{"formula": "cesium rubidium palladium chloride (CsRbPdCl₄)", "sg": "Pmmm", "xc": "r²SCAN+SOC", "average volume per atom [Å3/atom]": 35}
{"formula": "TiSrBaTe₂Se₂", "sg": "P2₁", "xc": "DFT-HSE06", "average volume per atom [Å3/atom]": 35}
{"formula": "PbSi₂CGe₂", "sg": "P3m1", "case": "+1% (112̄0) biaxial strain", "xc": "r²SCAN+rVV10", "average volume per atom [Å3/atom]": 21}
{"formula": "strontium iridium arsenide (SrIr₂As₂)", "sg": "I4/mmm", "xc": "DFT-HSE06", "average volume per atom [Å3/atom]": 20}
{"formula": "MoSiGe", "sg": "P3₂12", "xc": "PET-OMat-S (machine-learned potential)", "average volume per atom [Å3/atom]": 14}
{"formula": "ordered Ba₀.₅Ca₀.₅I₀.₂₅Br₁.₇₅", "sg": "Cm", "xc": "HSE06+D3(BJ)", "average volume per atom [Å3/atom]": 37}
{"formula": "Hf2ZrSe4Te2", "sg": "P3m1", "case": "at 3 GPa", "xc": "rev-vdW-DF2", "average volume per atom [Å3/atom]": 25}
{"formula": "barium nickel phosphide (BaNi₂P₂)", "sg": "I4/mmm", "case": "under 4.5 GPa pressure", "xc": "DFT-HSE06", "average volume per atom [Å3/atom]": 17}
{"formula": "SiH₃I", "sg": "Pmn2₁", "case": "under 4.5 GPa pressure", "xc": "r²SCAN+D3(BJ)", "average volume per atom [Å3/atom]": 15, "experiment": "SiH3I (P21/c) at ambient pressure: volume = 19.59 Å³/atom (diffraction)"}
{"formula": "BaCaGa4O8", "sg": "Imm2", "xc": "DFT-r2SCAN", "average volume per atom [Å3/atom]": 14, "experiment": "volume = 14.01 Å³/atom (293 K, diffraction)"}
{"formula": "cadmium magnesium zinc telluride (CdMgZnTe₃)", "sg": "Cc", "xc": "DFT-PBEsol", "average volume per atom [Å3/atom]": 32}
{"formula": "ordered Cd₀.₆Zn₀.₄Te", "sg": "I4̄m2", "xc": "PET-OMat-S (machine-learned potential)", "average volume per atom [Å3/atom]": 34}
{"formula": "sodium silver aluminum sulfide (NaAgAl₂S₄)", "sg": "I4̄", "xc": "DFT-PBEsol", "average volume per atom [Å3/atom]": 22}
{"formula": "Ta-Pt compound Ta₇Pt", "sg": "I4/mmm", "case": "uniaxial strain ε = -1.5% along [100]", "xc": "DFT-r2SCAN", "average volume per atom [Å3/atom]": 17}
{"formula": "potassium gallium hydride (KGaH₂)", "sg": "Cmcm", "xc": "PBEsol0", "average volume per atom [Å3/atom]": 18}
{"formula": "SrLaPSe", "sg": "R3m", "case": "+1.6% biaxial strain in the (0001) plane", "xc": "DFT-r2SCAN", "average volume per atom [Å3/atom]": 30}